cubic Al4 Co3 Ni1 (#229)
functional: PBE
remark: doubtful: it includes the strain energy of another functional's geometry
enthalpy of formation: -0.58 eV/atom

rhombohedral Al2 N4 Sc1 Y1 (#166)
functional: PBE
remark: doubtful: it includes the strain energy of another functional's geometry
enthalpy of formation: -1.34 eV/atom

half-Heusler ZrCoBi
functional: AM05
enthalpy of formation: -0.46 eV/atom

Ti2HfC2N (I4mm)
functional: PET-OMat-S (machine-learned potential)
enthalpy of formation: -1.19 eV/atom

hexagonal N2 Ta1 W1 (#187)
functional: LDA
enthalpy of formation: -1.02 eV/atom

CsCl-type TiOs
functional: PBEsol
enthalpy of formation: -0.70 eV/atom

hexagonal N2 Nb1 V1 (#187)
functional: r²SCAN
enthalpy of formation: -1.27 eV/atom

hexagonal Ga2 La1 (#191)
functional: r²SCAN
enthalpy of formation: -0.82 eV/atom
experimental value: formation enthalpy = -207 kJ/mol (298.15 K, liquid gallium solution calorimetry)

CaAl2Si2-type BaMg2As2
functional: PBEsol
enthalpy of formation: -0.95 eV/atom

cubic Ag1 Ge1 Ni2 (#225)
functional: PBE
remark: doubtful: it includes the strain energy of another functional's geometry
enthalpy of formation: 0.02 eV/atom

tetragonal S2 Ti1 (#141)
functional: TPSS
remark: doubtful: it includes the strain energy of another functional's geometry
enthalpy of formation: -1.18 eV/atom
experimental value: S2 Ti1 (P-3m1): formation enthalpy = -407 kJ/mol (powder, thermochemical tables of Kubaschewski et al.)

rhombohedral C2 Hf1 Mo1 W1 (#160)
functional: PBEsol
enthalpy of formation: -0.24 eV/atom